At the SCAN level, tetragonal CaFe₂Si₂ [I4/mmm] (at 2 gigapascals) shows a DOS near E_F (about ±0.2 eV) of 0.406 states/eV per atom, a spin polarization P close to the Fermi level of 50.86 % and a max. atomic spin moment m_s of 2.167 μ_B. At the LDA (VWN) level, Nb2SSeTe2 [P3m1] shows a DOS near E_F (about ±0.2 eV) of 0.927 states/eV per atom. Experimentally, unstrained Ge2Mn2Yb (I4/mmm) has an ordered moment of 3.03 μB (powder, for Mn, 10 K, neutron diffraction). At the r2SCAN level, tetragonal Ge₂Mn₂Yb [I4/mmm] ((001) biaxial strain, ε_∥ = +1.6%, ε_⊥ = 0) (remark: not the ground state; 4f moments left out) shows a DOS near E_F (about ±0.2 eV) of 0.369 states/eV per atom, a spin polarization P close to the Fermi level of 4.95 %, a max. atomic spin moment m_s of 3.884 μ_B, an E_strain of 4.087 meV per atom and a mean biaxial stress (tension positive) of 2.338 GPa. At the OFR2 level, LaGa6Al [P4/mmm] (+3% uniaxial strain along [110]) shows a DOS near E_F (about ±0.2 eV) of 0.371 states/eV per atom. According to WC, monoclinic C₂Ge₂Si₃Sn [Cm] (at 3 gigapascals) has a DOS near E_F (about ±0.2 eV) of 0.236 states/eV per atom. At the LDA level, tetragonal CoPd₄Zn [P4/mmm] (at 3 gigapascals) shows a DOS near E_F (about ±0.2 eV) of 0.744 states/eV per atom, a spin polarization P close to the Fermi level of -50.84 %, a max. atomic spin moment m_s of 1.982 μ_B, an E_MCA (positive: easy axis, negative: easy plane) of -0.061 meV per atom, a K_MCA (> 0 for an easy axis) of -0.752 MJ/m³ and an element-resolved orbital moment for the most magnetic element of 0.075 μ_B. At the PBEsol level, hexagonal niobium(II) oxide [P6̄m2] shows a DOS near E_F (about ±0.2 eV) of 0.522 states/eV per atom and a mean carrier speed at the Fermi energy of 6.216 10⁵ m/s. At the OFR2 level, rhombohedral chromium diboride [R3̄m] ((101̄0)-plane biaxial strain: +2.4%) shows a DOS near E_F (about ±0.2 eV) of 0.422 states/eV per atom, an E_strain of 18.62 meV per atom and a mean biaxial stress (tension positive) of 15.46 GPa. According to LAK, tetragonal Pd₄RhSc₅ [P4/mmm] has a DOS near E_F (about ±0.2 eV) of 0.543 states/eV per atom. According to PBEsol, monoclinic CsCu₂Rb₃Sn₂ [Pm] has a DOS near E_F (about ±0.2 eV) of 0.704 states/eV per atom. According to WC, tetragonal Mn₂SiV [P4/mmm] ((001)-plane biaxial strain: +1.5%) has a DOS near E_F (about ±0.2 eV) of 0.782 states/eV per atom, a mean carrier speed at the Fermi energy of 2.414 10⁵ m/s, a spin polarization P close to the Fermi level of -58.11 %, a max. atomic spin moment m_s of 0.569 μ_B, an E_MCA (positive: easy axis, negative: easy plane) of -0.001 meV per atom and a K_MCA (> 0 for an easy axis) of -0.020 MJ/m³. According to mBEEF, tetragonal Al₂CoHf₂Ir₂Ni [P4̄m2] (uniaxially strained by +2% along [100]) has a DOS near E_F (about ±0.2 eV) of 0.428 states/eV per atom, a spin polarization P close to the Fermi level of 29.27 % and a max. atomic spin moment m_s of 1.461 μ_B. At the HSE06 level, TiNb2 [Cmcm] (+2% biaxial strain in the (100) plane) shows a DOS near E_F (about ±0.2 eV) of 1.037 states/eV per atom, an E_strain of 8.748 meV per atom and a mean biaxial stress (tension positive) of 3.803 GPa. According to PBEsol, trigonal Eu₂O₂S [P3̄m1] has a DOS near E_F (about ±0.2 eV) of 1.853 states/eV per atom, a spin polarization P close to the Fermi level of 100 % and a max. atomic spin moment m_s of 6.079 μ_B. According to MVS, Ti2PSb [P63/mmc] has a DOS near E_F (about ±0.2 eV) of 0.336 states/eV per atom. According to revTPSS, cubic Au₃Sb [Pm3̄m] has a DOS near E_F (about ±0.2 eV) of 0.304 states/eV per atom and a mean carrier speed at the Fermi energy of 10.14 10⁵ m/s.